First-principles data

SiC (silicon carbide) (No. 184) by r2SCAN (remark: without LO-TO splitting) → highest optical phonon frequency at Γ 1015 cm⁻¹; vs experiment: SiC (3C (zinc blende), F-43m): highest zone-centre phonon 797.5 cm⁻¹ (292 K, FTIR reflectance)
LiGaB2O5 (No. 46) by r2SCAN (remark: without LO-TO splitting) → highest optical phonon frequency at Γ 1363 cm⁻¹
Ti2PoO6 (No. 60) by HSE06 (remark: without LO-TO splitting) → highest optical phonon frequency at Γ 871 cm⁻¹
SrLaAlHfO6 (No. 146) by r2SCAN (remark: without LO-TO splitting) → highest optical phonon frequency at Γ 795 cm⁻¹